First-principles data

| Compound | Symmetry | Case | experimental value | Functional | V/N [Å^3/atom] |
|---|---|---|---|---|---|
| PtNi$_{3}$GeSi$_{3}$ | Pm | +1.6% (001) biaxial strain | - | PBE | 13.6 |
| NbWSe$_{2}$Te$_{2}$ | P$\bar{6}$m2 | [11$\bar{2}$0] axis strained uniaxially by -1.5% | - | LDA | 22.0 |
| cubic AlAs | - | [001] axis strained uniaxially by +2.4% | unstrained AlAs (F-43m): volume = 22.67 Å³/atom (diffraction) | PBE+D3(BJ) | 23.1 |
| Ag$_{7}$In$_{3}$ | C2 | - | - | revTPSS | 18.1 |